Calculated properties

formula	symmetry	measured	theory	volume [Å³ per atom]
CuZn3InS5	C222_1	-	r²SCAN	20.2
Ag3P2O7	Imma	-	r²SCAN	14.2
BaGd2NiO5	Immm	volume 14.07 Å³/atom (diffraction)	HSE	14.0
Bi2SnS4	R-3m	-	r²SCAN+rVV10	25.6
Bi8HgGe7Se20	P3m1	-	r²SCAN+rVV10	26.0
NaCuIn2S4	I-4	-	HSE	24.0
LuCuO2	R-3m	-	r²SCAN	14.5
KSbO3	Fd-3m	KSbO3 (R-3): volume 15.11 Å³/atom (diffraction)	r²SCAN+rVV10	14.3
CePa2O7	R-3m	-	HSE	13.3
CdIn2SnO6	R3	-	r²SCAN	12.8
HfTeSe4	P2/m	-	r²SCAN+D4	27.2
Mg2In2Te5	P-3m1	-	HSE	33.7
Fe31Pd32Sb	I4/mmm	-	r²SCAN	13.8
Ag8RhV7F48	R-3	-	r²SCAN	13.9
CrV2O5	C2/c	-	r²SCAN	10.1
Hg2GeSiP4	I-4	-	r²SCAN+rVV10	21.5
MnVTe3	P2_1/m	-	r²SCAN+rVV10	25.4
GdLuI6	R3	-	r²SCAN+rVV10	41.7
Ca18Ga17AlSe18S27	P3m1	-	vdW-DF-cx	23.9
BeTe	F-43m	-	r²SCAN+rVV10	22.6
YCu4P2	P42/mnm	-	r²SCAN	14.0
Mg6Se5S	C2/m	-	r²SCAN	19.9
La4Pt3Ga	Pmm2	-	r²SCAN	26.0
Cu4ZrS4	I-42m	-	r²SCAN	18.3
LaTaO4	Cmc21	volume 13.72 Å³/atom (diffraction)	r²SCAN	13.7
VNiP	Pnma	-	DFT-LDA	11.0
Sc6CuAl3	C2/m	-	r²SCAN	20.6
NiPd3	I4/mmm	-	r²SCAN	14.0
ν-DyBO3	P-1	-	r²SCAN	11.1
GaAl4Sb5	Imm2	-	r²SCAN+rVV10	29.0
Hg3ZnSe4	I-42m	-	r²SCANh	27.4
wurtsalt ZnZrN2	P3m1	-	SCAN	12.2